{"compound": "GeBi2Te4", "space_group": "R-3m", "system": "at a pressure of 8 GPa", "method": "DFT (LDA)", "remark": "without LO-TO splitting", "highest zone-center phonon frequency [cm-1]": 175, "expt.": "GeBi2Te4 (R-3m) at ambient pressure: highest zone-centre phonon 152 cm⁻¹ (single crystal, 300 K, Raman scattering)"}